Computed values

- triclinic Zn2Mg3CdO6 (P1, triclinic): DFT (LDA) theoretical E_gap 1.60 eV
- cubic Tl3Th (Pm-3m, cubic), (111) face, 11.0 Å film: DFT-PBEsol theoretical E_gap 0.00 eV; vs experiment: bulk Tl3Th (Pm-3m): band gap 0 eV (a metal, no gap)
- monoclinic ordered InP0.25As0.75 (Cm, monoclinic): HSE06+D3(BJ) theoretical E_gap 0.63 eV
- monoclinic PbMgSSe (Cm, monoclinic): DFT-PBE theoretical E_gap 0.84 eV
- orthorhombic LiC (Immm, orthorhombic), (010) face, 7.2 Å film: DFT-PBEsol theoretical E_gap 2.52 eV
- 3R-MoS2, sheet, 2 layers: GLLB-SC theoretical E_gap 1.71 eV
- monoclinic InGaO3 (C2/m): PBE0@PBE theoretical E_gap 4.11 eV; vs experiment: band gap 3.3 eV (β-Ga2O3 type, approximate)
- ScAlO3 (R3c), (11-20) surface, 10.2 Å film: DFT-PBE theoretical E_gap 3.91 eV
- monoclinic ordered GeS0.2Te0.8 (Cm, monoclinic), (010) face, 6.1 Å film: DFT-PBE theoretical E_gap 0.46 eV
- trigonal MoSeS (P-3m1, trigonal): PW91 theoretical E_gap 0.56 eV; vs experiment: MoSeS (P3m1): optical gap 1.68 eV (film, 1 layer, photoluminescence)
- PdCo2, (110) film, about 7 Å thick ({100} on the underlying cubic axes), with Ir for the outermost Pd: rVV10 theoretical E_gap 0.00 eV
- orthorhombic AuKS (Cmcm, orthorhombic), (100) face, 9.4 Å film: DFT (r2SCAN) theoretical E_gap 2.38 eV
- trigonal AlGa3As2Sb2 (P3m1, trigonal), (11-20) face, 8.4 Å film: DFT-PBE theoretical E_gap 1.06 eV
- monoclinic AuCu (C2/m, monoclinic), (010) face, 5.5 Å film: DFT-PBE theoretical E_gap 0.00 eV
- Cd2SnO4 (Pbam): DFT-PBE theoretical E_gap 0.45 eV
- Ga2AlSbAs2 (Imm2), (010) surface, 8.3 Å film: hybrid DFT (HSE06) theoretical E_gap 1.41 eV
- trigonal Te (P3_121, trigonal), (10-11) face, 12.8 Å film: DFT-PBE theoretical E_gap 0.00 eV; vs experiment: bulk Te (P3121): band gap 0.33 eV
- tetragonal Fe2LaGe2 (I4/mmm, tetragonal), (101) face, 3.8 Å film: DFT-PBEsol (remark: doubtful) theoretical E_gap 0.00 eV; vs experiment: bulk Fe2LaGe2 (I4/mmm): band gap 0 eV (a metal, no gap)
- Al, (311) face, 10.9 Å film: r2SCAN+D3(BJ) theoretical E_gap 0.00 eV; vs experiment: bulk Al (Fm-3m): band gap 0 eV (a metal, no gap)
- rhombohedral Bi2Te3 (R-3m, rhombohedral): HSE06@PBE theoretical E_gap 0.54 eV; vs experiment: band gap 0.14 eV (rhombohedral, ceramic, 300 K, FTIR optical absorption)
- trigonal AlGa2As3 (P3m1, trigonal), (11-20) face, 10.2 Å film: hybrid DFT (HSE06) theoretical E_gap 1.45 eV
- SnSrP, (001) film, about 9 Å thick (on the ordered crystal's own axes), with Pb for the outermost Sn: HSEsol theoretical E_gap 0.00 eV
- HfSnSiGeO8 (I-4): r2SCAN+rVV10 theoretical E_gap 3.41 eV
- monoclinic AlGaIn2N4 (Cm, monoclinic): PBE+SOC theoretical E_gap 0.77 eV
- trigonal SnCdPbTe3 (P3m1, trigonal), (11-20) face, 4.4 Å film: DFT-PBEsol theoretical E_gap 0.80 eV
- SnSiGe2 (P-4m2): LDA+SOC theoretical E_gap 0.00 eV
- orthorhombic PtZrGe2 (Pmn2_1, orthorhombic), (100) face, 4.1 Å film: DFT (LDA) theoretical E_gap 0.00 eV
- BiSbSeTe2 (P21/m): DFT-PBE theoretical E_gap 0.15 eV
- monoclinic ordered Hf0.5Zr0.5S2 (C2/m, monoclinic), sheet, 1 layer: HSE06@PBE theoretical E_gap 2.23 eV
- tetragonal ordered Hf0.5Zr0.5N (I4_1/amd, tetragonal): rev-vdW-DF2 theoretical E_gap 0.00 eV
- hexagonal-diamond Ge (P6_3/mmc, hexagonal), (10-10) face, 10.4 Å film, hydrogen-capped: rSCAN theoretical E_gap 0.93 eV
- rhombohedral GeCrTe3 (R-3, rhombohedral), sheet, 2 layers: HSEsol theoretical E_gap 0.91 eV; vs experiment: bulk GeCrTe3 (R-3): band gap 0.6 eV (indirect, approximate)